Task: estimate the DFT-r2SCAN result for IrIn2 (space group C2/m) (+4.5% biaxial strain in the (001) plane, other dimensions held) (remark: without LO-TO splitting).
Answer: highest zone-center phonon 150 cm⁻¹

Q: What does MACE-MPA-0 (machine-learned potential) give for Hf2NbV5S12 (space group P1) (+2.4% biaxial strain in the (001) plane) (remark: without LO-TO splitting)?
A: The highest zone-center phonon is 382 cm⁻¹.

Task: estimate the DFT (LDA) result for PbGe2SeTe2 (space group P3m1) (remark: without LO-TO splitting).
Answer: highest zone-center phonon 180 cm⁻¹

Task: estimate the rVV10 result for Mo4S5Se3 (space group P3m1) (remark: without LO-TO splitting).
Answer: highest zone-center phonon 437 cm⁻¹

Task: estimate the DFT-HSE06 result for Pd6NbMg (space group No. 123) (remark: without LO-TO splitting).
Answer: highest zone-center phonon 244 cm⁻¹

Task: estimate the DFT-HSE06 result for Co2CsP2 (space group No. 139) (under uniaxial strain of +0.8% in the [001] direction) (remark: without LO-TO splitting).
Answer: highest zone-center phonon 414 cm⁻¹

Task: estimate the GFN1-xTB (tight binding) result for NbS2 (space group No. 166) (biaxially strained by -1.5% in the (0001) plane, cell otherwise fixed) (remark: without LO-TO splitting).
Answer: highest zone-center phonon 368 cm⁻¹
When unstrained NbS2 (3-layer polytype, R3m) is measured, the highest zone-centre phonon is 450 cm⁻¹ (Raman spectroscopy).

Task: estimate the DFT-HSE06 result for InAlLa2Sr4O2 (space group No. 139) (fixed Ca4La2AlInO2 cell) (remark: without LO-TO splitting).
Answer: highest zone-center phonon 426 cm⁻¹